First-principles data

We ran r²SCAN on HfSnSe4 (Imma, orthorhombic) (with the lattice vectors of HfSnS4) (remark: without LO-TO splitting) and found that its highest phonon wavenumber at q = 0 (without LO–TO splitting) is 250 cm^-1.
When Hg6S3Te2Se (P31m) (on the lattice of Cd6S3Te2Se) is calculated with PET-OMAD-S (machine-learned potential) (remark: without LO-TO splitting), the highest phonon wavenumber at q = 0 (without LO–TO splitting) is 254 cm^-1.
We ran MACE-MPA-0 (machine-learned potential) on Pd3Ru3GeSi2 (P-6, hexagonal) (remark: without LO-TO splitting) and found that its highest phonon wavenumber at q = 0 (without LO–TO splitting) is 356 cm^-1.
When MgZn4CuO6 (P3m1, trigonal) is calculated with MACE-MPA-0 (machine-learned potential) (remark: without LO-TO splitting), the highest phonon wavenumber at q = 0 (without LO–TO splitting) is 523 cm^-1.
We ran PBE on TlSe-type thallium monosulfide (with the lattice vectors of TlSe) (remark: without LO-TO splitting) and found that its highest phonon wavenumber at q = 0 (without LO–TO splitting) is 272 cm^-1.
Experimentally, unstrained SiO2 (rutile (stishovite), P42/mnm) has a highest zone-centre phonon of 967 cm⁻¹ (Raman scattering). We ran SevenNet-0+D3(BJ) (machine-learned potential) on SiO2 (P6322) (+1.2% biaxial strain in the (0001) plane) (remark: without LO-TO splitting) and found that its highest phonon wavenumber at q = 0 (without LO–TO splitting) is 1230 cm^-1.
We ran SevenNet-l3i5+D3(BJ) (machine-learned potential) on InAlO3 (R3m, rhombohedral) (remark: without LO-TO splitting) and found that its highest phonon wavenumber at q = 0 (without LO–TO splitting) is 643 cm^-1.
When CuAu-ordered Ga0.5Al0.5N (under biaxial strain of -1% in the (110) plane) is calculated with PBE (remark: without LO-TO splitting), the highest phonon wavenumber at q = 0 (without LO–TO splitting) is 676 cm^-1.
We ran PBEsol on In2GaP3 (Imm2) (+2.25% shear strain between [010] and [001]) (remark: without LO-TO splitting) and found that its highest phonon wavenumber at q = 0 (without LO–TO splitting) is 362 cm^-1.
We ran SevenNet-l3i5 (machine-learned potential) on Ti3SiC4 (P-43m, cubic) (remark: without LO-TO splitting) and found that its highest phonon wavenumber at q = 0 (without LO–TO splitting) is 734 cm^-1.
We ran GFN1-xTB (tight binding) on SnSi2Ge3 (Imm2, orthorhombic) (+1% uniaxial deformation along [001], cell otherwise fixed) (remark: without LO-TO splitting) and found that its highest phonon wavenumber at q = 0 (without LO–TO splitting) is 344 cm^-1.
We ran Stillinger-Weber (force field) on ordered Cd0.5Hg0.5Te (P3m1, trigonal) (remark: without LO-TO splitting) and found that its highest phonon wavenumber at q = 0 (without LO–TO splitting) is 198 cm^-1.